Computed values

[DFT-PBEsol] As2W in C2/m, monoclinic, +0.5% (001) biaxial strain (remark: without LO-TO splitting): top optical phonon = 290 cm-1
[DFT (r2SCAN)] ordered Mo0.5W1.5O3 in R3, rhombohedral: density = 11.71 g/cm³, mean distance to the nearest neighbour = 2.061 Å, lattice constant a = 4.615 Å, lattice constant c = 17.15 Å, mean distance from Mo to its 6 nearest neighbours = 2.111 Å, mean distance from W to its 6 nearest neighbours = 2.094 Å
[DFT-PBEsol] PdSr in R-3m, rhombohedral, keeping the SrCu lattice (remark: without LO-TO splitting): top optical phonon = 274 cm-1
[LAK] Ca4HgO5 in I4/m, tetragonal: volume = 14.4 Å³/atom
[r²SCAN+rVV10] Nb3NiPd2Ti6 in Cmmm, orthorhombic, strained +2.25% in shear between [100] and [001]: density of states within about 0.4 eV of the Fermi level = 0.979 states/eV per atom, energy relative to the unstrained cell = 1.618 meV/atom, shear stress = 1.446 GPa
[DFT (r2SCAN)] PtRhRu4 in P-6m2, hexagonal: lattice constant a = 2.718 Å, lattice constant c = 13.00 Å, density = 14.03 g/cm³, mean distance to the nearest neighbour = 2.618 Å
[r²SCAN+D3(BJ)] 1T-Se2Ti in P-3m1, trigonal, +1.2% uniaxial strain parallel to [1-100]: lattice constant a = 3.564 Å, lattice constant c = 6.019 Å, density = 5.199 g/cm³, mean distance to the nearest neighbour = 2.546 Å, shortest distance from Ti to its first shell of neighbours = 2.546 Å, longest distance from Ti to its first shell of neighbours = 2.556 Å; vs measured: unstrained Se2Ti (P-3m1): a = 3.54 Å; unstrained Se2Ti (hexagonal, P-3m1): density 5.26 g/cm³
[hybrid DFT (HSE06)] AgBa4 in Pm-3m, cubic (remark: without LO-TO splitting): top optical phonon = 103 cm-1